ordered RuGe₀.₅Si₀.₅ [P2₁], (100) face, t_film = 9.6 Å
functional: PBE0+D3(BJ)
remark: doubtful: the run may have ended in a false, metastable or unconverged electronic or spin state
work function: 4.61 eV

NaBaCeAsO6 [F-43m], neutral Ce-on-Ba antisite, 40-atom cell
functional: DFT-PBEsol
largest spin moment on one atom: 0.822 μB

RbCl [Cmmm], Se substituting for Cl, under -1.2% of biaxial strain in the (110) plane, 1 in 16
functional: PBE+D4
net spin moment of the cell: 0.997 μB
largest spin moment on one atom: 0.484 μB

ordered In₀.₅Ga₀.₅As₀.₅Sb₀.₅ [R3m], (11-20) face, t_film = 4.4 Å
functional: DFT-PBE
mean distance to the nearest neighbour: 2.549 Å
distance between the film's outermost nuclei: 2.841 Å
shortest distance between two atoms: 2.463 Å

ordered Sn₀.₅Si₀.₅O₂ [P-42₁m], (100) face, t_film = 6.8 Å
functional: PET-OMAD-S (machine-learned potential)
surface energy: 1.07 J/m2

BaPt2S3 [P41212], neutral Li interstitial, 24-atom cell
functional: DFT-PBE
largest shift of a host atom: 0.845 Å

ordered RuGe₀.₇₅Si₀.₂₅ [R3], Ga atom occupying a Si lattice site, 1/4 substitution
functional: DFT-PBE
remark: doubtful: it includes the strain energy of another functional's geometry
substitution energy: 0.61 eV

wurtzite MgO, neutral H interstitial, 36-atom simulation cell, Mg-rich chemical potentials
functional: DFT-PBEsol
formation energy: 2.54 eV

Sc₂InN₃ [C2/m], C atom occupying a N lattice site (next to 1 In and 5 Sc), with 16.7% carbon
functional: DFT-PBE
lattice constant a: 16.96 Å
lattice constant b: 3.266 Å
lattice constant c: 5.609 Å
mean distance from the doped site to its 6 nearest neighbours: 2.317 Å
change in volume per atom: 1.960 %

matlockite (PbFCl), (100) face, t_film = 8.1 Å
functional: RPBE
ionization potential: 6.73 eV

ordered W₀.₅Mo₀.₅Se₂ [C2/m], nanosheet, 1L
functional: HSE06@PBE
calculated band gap: 2.06 eV
expt.: W0.5Mo0.5Se2 (monolayer, P63/mmc): optical gap = 1.57 eV (monolayer, 300 K, photoluminescence)

Al₄N₃F₃ [C2], (100) face, t_film = 4.1 Å
functional: DFT-PBE
ionization potential: 4.42 eV

Mg₃S₂Te [P31m]
functional: PET-MAD-S 1.6 (machine-learned potential)
bulk modulus: 49 GPa

Al3Ni2 [R-3m]
functional: DFT-PBEsol
volume: 13.0 Å³/atom

InGaBAs3 [P3m1], neutral As vacancy (next to 3 B and 1 In), 24-atom cell
functional: DFT-PBEsol
mean outward shift of the defect site's first shell of neighbours: 0.575 Å
largest shift of a host atom: 1.135 Å

rutile-type WO₂, (001) face, t_film = 5.3 Å
functional: DFT-PBEsol
surface energy: 1.52 J/m2

ordered Cd₀.₅Hg₀.₅S₀.₅Te₀.₅ [P3m1], (11-20) face, t_film = 8.7 Å
functional: DFT-HSE06
electron affinity: 4.14 eV

coloradoite (HgTe), (110) face, t_film = 11.5 Å
functional: DFT-PBEsol
mean distance to the nearest neighbour: 2.777 Å
distance between the film's outermost nuclei: 9.629 Å
shortest distance between two atoms: 2.754 Å

In3As2Sb [I-4m2], Si substituting for Sb, 1 in 5
functional: DFT-PBE
lattice constant a: 4.436 Å
lattice constant c: 19.10 Å
mean distance from the doped site to its 4 nearest neighbours: 2.617 Å
change in volume per atom: -1.802 %

Mg₂CdO₃ [C2/m], (100) face, t_film = 13.2 Å
functional: PET-MAD-S 1.6+D3(BJ) (machine-learned potential)
surface energy: 0.95 J/m2

ordered WSe₁.₅S₀.₅ [Cm], nanosheet, 1L
functional: HSE06@PBE
calculated smallest direct gap: 2.186 eV

Fe₄Mn₂CoPt [P4/mmm]
functional: optB88-vdW
density of states within about 0.4 eV of the Fermi level: 1.240 states/eV per atom
spin polarisation near the Fermi level: 4.03 %
largest spin moment on one atom: 2.460 μB

In2PSb [R3m]
functional: MACE-MPA-0 (machine-learned potential)
remark: without LO-TO splitting
highest zone-center phonon: 277 cm-1

2H-SnS2 [P-3m1], Sb substituting for Sn, under -1.6% of biaxial strain in the (0001) plane, 1 in 18
functional: PBE+rVV10L
calculated widest gap near the Fermi level: 0.897 eV
calculated gap between filled and empty levels: 0.000 eV
expt.: undoped SnS2 (P-3m1): band gap = 2.2 eV (298 K, direct)

TiO₂ [Pnma]
functional: DFT-PBE
remark: doubtful: it includes the strain energy of another functional's geometry
formation energy: -3.03 eV/atom
expt.: TiO2 (rutile, P42/mnm): formation enthalpy = -942 kJ/mol, or -3.25 eV/atom (298 K)

WSiGe [Pmmn], (010) face, t_film = 12.0 Å
functional: DFT-r2SCAN
work function: 4.57 eV

SrLi4CTe [R3m], (11-20) surface, 4.3 Å film
functional: DFT-HSE06
remark: doubtful: the cells may differ in a second way, such as a distortion that only some of them made, so their differences needn't come from the stated change
electron affinity: 2.40 eV

AlAs, (110) film, about 8 Å thick, with Sb for the outermost As
functional: DFT-PBEsol
mean distance to the nearest neighbour: 2.481 Å
height between the outermost atoms: 7.087 Å
distance from a replaced site to the nearest atom of the rest of the film: 2.591 Å

CuPt [P4/mmm], (110) face, t_film = 3.9 Å
functional: DFT-PBE
calculated band gap: 0.00 eV

CaF2-type CoSi₂, Cu atom occupying a Co lattice site, 1/8 substitution
functional: DFT (LDA)
lattice constant a: 5.305 Å
mean distance from the doped site to its 8 nearest neighbours: 2.365 Å
change in volume per atom: 1.061 %

GeSi₂N₄ [Cc], Ga atom occupying a Ge lattice site, 1/4 substitution
functional: DFT-PBE
substitution energy: 0.69 eV

ordered Hf₀.₅Zr₀.₅N [P-3m1], Bi atom occupying a Hf lattice site, 1/8 substitution
functional: DFT-r2SCAN
lattice constant a: 3.187 Å
lattice constant c: 10.99 Å
mean distance from the doped site to its 6 nearest neighbours: 2.455 Å
change in volume per atom: 2.572 %